formula & space group & system & method & remark & ionization potential [eV] & measured \\
\hline
In$_5$N$_4$As(100) surface & Imm2 & 3.7 Å film & DFT (PBE) & - & 5.23 & - \\
SnSi$_3$(100) surface & P2/m & 5.7 Å film, hydrogen-capped & DFT (r2SCAN) & - & 4.99 & - \\
wurtzite cadmium(II) selenide(11$\bar{2}$0) surface & P6$_3$mc & 8.6 Å film & DFT (PBEsol) & - & 5.83 & CdSe (P63mc): ionisation energy 6.65 eV \\
In2TeSe & P63mc & sheet, 2 layers & HSE06@PBE & doubtful & 5.44 & - \\
cubic indium monophosphide(110) surface & F$\bar{4}$3m & 8.4 Å film & HSE06@PBE & - & 5.62 & ionisation energy 5.69 eV ((110) face, photothreshold) \\
diantimony tritelluride (Sb$_2$Te$_3$) & - & free-standing 2D crystal & AM05 & - & 4.91 & - \\
Ga4AlP4As & R3m & (11-20) surface, 7.8 Å film & WC & - & 5.28 & - \\
zinc-blende SiGe & F-43m & (110) surface, 9.8 Å film, hydrogen-capped & DFT-LDA & - & 4.50 & - \\
ilmenite-type magnesium metastannate(0001) surface & R$\bar{3}$ & 18.8 Å film & DFT (PBEsol) & - & 6.15 & - \\
GeSb$_2$Se$_4$ & R3m & free-standing 2D crystal, 1 layer & DFT-LDA & doubtful & 5.75 & - \\
monoclinic gallium monotelluride & - & free-standing 2D crystal, 2 layers & r2SCAN+D3(BJ) & - & 5.16 & GaTe (C2/m): ionisation energy 4.95 eV \\
Sb$_2$Se$_2$Te & R$\bar{3}$m & free-standing 2D crystal, 1 layer & r2SCAN+D3(BJ) & - & 5.61 & - \\
wurtzite cadmium monosulfide(10$\bar{1}$0) surface & - & 14.5 Å film & DFT (PBE) & - & 5.96 & CdS (P63mc): ionisation energy 7.26 eV (photoemission) \\
Ga$_4$AlAs$_5$(11$\bar{2}$0) surface & Cm & 6.0 Å film & DFT (PBEsol) & - & 5.10 & - \\
rock-salt strontium monosulfide(001) surface & - & 12.0 Å film & DFT (PBEsol) & - & 4.56 & - \\
wurtzite GaSb & P63mc & (10-10) surface, 11.4 Å film & DFT (PBE) & - & 4.49 & GaSb (F-43m): ionisation energy 4.91 eV \\
zinc-blende indium monobismuthide(110) surface & - & 4.8 Å film & RPBE & - & 4.31 & - \\
high-temperature clinoenstatite (MgSiO3) & C2/c & (001) surface, 9.8 Å film & DFT-LDA & - & 6.47 & - \\
ZrSnS2Se2 & - & sheet & DFT (PBE) & - & 6.21 & - \\
RbLiO(11$\bar{2}$0) surface & P6$_3$/mmc & 5.1 Å film & HSE06@PBE & - & 3.87 & - \\
2H-carborundum(10$\bar{1}$0) surface & - & 8.0 Å film, hydrogen-capped & DFT (PBE) & - & 5.00 & - \\
beta-YPS(110) surface & C2/m & 16.1 Å film & HSE06@PBE & - & 7.70 & - \\
Hf2ZrS6 & - & sheet & PW91 & - & 6.49 & - \\
MgZnO$_2$(110) surface & P4/mmm & 4.2 Å film & revPBE & - & 4.45 & - \\
TiPtSi(110) surface & F$\bar{4}$3m & 8.3 Å film & optB88-vdW & - & 4.03 & - \\
orthorhombic lithium gallium disulfide(100) surface & - & 9.8 Å film & PBE+D3(BJ) & - & 6.09 & - \\
monoclinic HfO2 & P21/c & (001) surface, 10.3 Å film & HSE06@PBE & - & 8.31 & - \\
rock-salt scandium(III) nitride(110) surface & Fm$\bar{3}$m & 11.2 Å film & DFT (r2SCAN) & - & 3.31 & - \\
cotunnite-type CaH2 & Pnma & (100) surface, 8.9 Å film & HSE06@PBE & - & 6.04 & - \\
TlIn2P3 & P3m1 & (11-20) surface, 6.3 Å film & HSEsol & - & 5.52 & - \\
zirconium(IV) silicate (ZrSiO$_4$) & - & (110)-cut slab, about 9 Å thick & HSE06@PBE & - & 9.11 & - \\
rock-salt lithium bromide(001) surface & Fm$\bar{3}$m & 13.8 Å film & DFT (PBE) & - & 6.63 & - \\